Simulation summary

trigonal MgCd4Zn3S8 (P3m1); DFT-PBEsol; hole effective mass (harmonic mean over directions): 0.462 m_0
monoclinic HfPt2Se6 (C2/m), in the unit cell of TiPt2Se6; rev-vdW-DF2; DOS within ~0.2 eV of EF: 0.163 states/eV per atom
monoclinic C4HN5 (P2_1/c); GW (G0W0 from PBEsol); calculated minimum direct band gap: 6.600 eV
KBrF6 (R-3m); DFT-r2SCAN (remark: doubtful: the cell is unstable against strain in DFT); elastic constant C11: 36.52 GPa; elastic constant C12: 14.62 GPa; elastic constant C13: 7.82 GPa; elastic constant C33: 39.71 GPa; elastic constant C44: -4.28 GPa
orthorhombic B5N4Sb (Imm2), in the unit cell of B5N4As; DFT-r2SCAN; DOS within ~0.2 eV of EF: 0.101 states/eV per atom
monoclinic P2AsSe2 (C2/m); rev-vdW-DF2; formation energy from the elements: 0.04 eV atom⁻¹
orthorhombic NaCuSe (Cmme); TM; average volume per atom: 23.5 Å3/atom; vs expt.: NaCuSe (P4/nmm): volume 19.11 Å³/atom (diffraction)
SmCuO3 (Pm-3m); DFT-PBEsol; length of lattice vector a: 3.770 Å; ρ: 8.117 g/cm³; mean nearest-neighbor separation: 2.041 Å
trigonal Ta2W9Mo (P-3m1), ε_biax = +1.6% in the (11-20) plane; DFT-PBEsol; average volume per atom: 16.2 Å3/atom
orthorhombic TaReTe4 (Pmma); TASK; me*: 1.17 m_0
orthorhombic Sc3CoAg2 (Cmmm); DFT (LDA); average volume per atom: 17.0 Å3/atom
trigonal Ba3FeSn2O9 (P-3m1), uniaxial [11-20] strain of +1.6%, laterally clamped; DFT-PBEsol; magnetic moment per atom: 0.27 μB/atom
orthorhombic Ti2Co7 (Fmmm); DFT-PBEsol; length of lattice vector a: 4.385 Å; unit-cell edge length b: 8.112 Å; c-axis lattice parameter: 11.58 Å; ρ: 8.198 g/cm³; mean nearest-neighbor separation: 2.317 Å
tetragonal Pu4LaCo3 (I4/mcm); DFT-r2SCAN (remark: doubtful); elastic constant C13: 21.23 GPa; elastic constant C33: 80.35 GPa; elastic constant C44: 4.81 GPa; largest atomic spin magnetic moment: 4.849 μB; Poisson's ratio νH in the Hill approximation: 0.408; polycrystalline P-wave velocity: 2.233 km/s
In4Al3P5As2 (R3m), at 6 GPa; DFT-HSE06; average volume per atom: 22.4 Å3/atom
orthorhombic MgGa2SiN4 (Pmm2); PET-OMAD-S (machine-learned potential); Voigt–Reuss–Hill shear modulus: 91.92 GPa; E_Hill: 233.8 GPa; Poisson's ratio νH in the Hill approximation: 0.272; polycrystalline P-wave velocity: 7.955 km/s; transverse acoustic velocity vT in polycrystalline form: 4.455 km/s; elastic Debye temperature θD: 661.6 K